Computed values

| Compound | Space group | System | lab value | Functional | Remark | Result |
|---|---|---|---|---|---|---|
| alpha-WB | I41/amd | -1.6% biaxial strain in the (001) plane | unstrained WB (I41/amd): volume 10.27 Å³/atom (diffraction) | DFT (PBEsol) | - | average volume per atom 10 Å^3/atom |
| V | Im-3m | at 5 GPa | V (Im-3m) at ambient pressure: volume 13.82 Å³/atom (diffraction) | PET-MAD-S 1.6 (machine-learned potential) | - | average volume per atom 13 Å^3/atom |
| Ca₂RuNbO₆ | I4/m, #87 | on the lattice of Sr2RuNbO6 | - | r2SCAN meta-GGA | - | near-Fermi-level density of states (DOS, window half-width ≈ 0.2 eV) 0.383 states/eV per atom; near-EF spin polarization -99.97 %; maximum atom-resolved spin moment 0.831 Bohr magnetons |
| GeBiGaSe₄ | I4̄m2, #119 | - | - | PET-MAD-S 1.6 (machine-learned potential) | - | E_form -0.2 eV per atom |
| SnSiO₄ | Pmn2₁, #31 | -0.75% biaxial strain in the (100) plane | - | DFT-LDA | - | strain energy 1.465 meV per atom; mean biaxial stress (tension positive) -3.212 GPa |
| TlF | Fm3̄m, #225 | - | - | AM05 | - | calculated Eg^dir 2.086 eV |
| BaCeO2F2 | R3m | +1% biaxial strain in the (10-10) plane, other dimensions held | - | DFT (PBE) | - | calculated Eg^dir 1.805 eV |
| InAlN₂ | R3̄m, #166 | - | - | DFT-LDA | - | stiffness matrix element C33 491.7 GPa; stiffness matrix element C44 127.7 GPa; VRH Poisson's ratio 0.241; longitudinal acoustic velocity (polycrystalline average) 7.707 km s⁻¹; speed of sound (shear waves, polycrystal) 4.504 km s⁻¹; θD from the mean sound velocity 684.8 K |
| GeSi₁₁ | Cm, #8 | -0.8% biaxial strain in the (001) plane | - | MACE-MPA-0 (machine-learned potential) | - | strain energy 1.340 meV per atom; mean biaxial stress (tension positive) -1.298 GPa |
| Th₂P₂SeS | P2₁/m, #11 | - | - | DFT (PBEsol) | - | average volume per atom 22 Å^3/atom |
| Bi2YScO6 | P3m1 | - | - | r2SCAN meta-GGA | - | average volume per atom 14 Å^3/atom |
| W3ReO12 | Pmm2 | - | - | DFT (PBE) | doubtful: it includes the strain energy of another functional's geometry | E_form -2.0 eV per atom |
| ScInO₃ | R3c, #161 | - | - | DFT (PBE) | - | orientationally averaged effective hole mass (harmonic average) 1.808 m0 |
| dyscrasite (Ag₃Sb) | Pmm2, #25 | -2% uniaxial strain along [001] | - | r2SCAN meta-GGA | - | longest Ag bond length in the first coordination shell 3.332 angstrom; ⟨ε⊥⟩ 0.843 % |
| willemite-II Si₃N₄ | - | - | - | PET-OMat-S (machine-learned potential) | - | ΔE relative to P31c 98.83 meV per atom |
| HfWO₅ | Pmc2₁, #26 | - | - | DFT (PBEsol) | doubtful | orientationally averaged effective hole mass (harmonic average) 5.331 m0 |
| GdYO₂ | R3m, #160 | - | - | revPBE | doubtful | near-Fermi-level density of states (DOS, window half-width ≈ 0.2 eV) 1.016 states/eV per atom; near-EF spin polarization -22.51 % |
| LiBiZr₂Se₆ | Pmm2, #25 | at 1.5 GPa | - | DFT (PBEsol) | - | cell parameter a 5.094 angstrom; lattice parameter b 10.25 angstrom; length of lattice vector c 5.263 angstrom; ρ_calc 5.271 g/cc; ⟨dNN⟩ 2.570 angstrom; shortest Bi–neighbor distance in the first coordination shell 2.783 angstrom |
| MoCrS₄ | P6̄m2, #187 | - | - | rVV10 | - | average volume per atom 18 Å^3/atom |
| HfSiO₄ | P6̄m2, #187 | - | HfSiO4 (I41/amd): volume 10.73 Å³/atom (diffraction) | DFT (PBEsol) | - | average volume per atom 23 Å^3/atom |
| ZrTe₂ | P3̄m1, #164 | at 2 GPa | - | PBE+D3(BJ) | - | average volume per atom 27 Å^3/atom |
| WSiC₂ | R3m, #160 | - | - | DFT (PBEsol) | - | resistivity–mean free path product in the basal plane 13.48 10⁻¹⁶ Ω m²; product of resistivity and electron mean free path along the c direction 22.67 10⁻¹⁶ Ω m² |
| ZrO2 | C2/m | - | - | DFT (PBEsol) | doubtful | orientationally averaged effective hole mass (harmonic average) 3.432 m0 |
| wurtzite BAs | P63mc | - | BAs (zinc blende, F-43m): bulk modulus 148 GPa | MS2 | - | K0 148 GPa |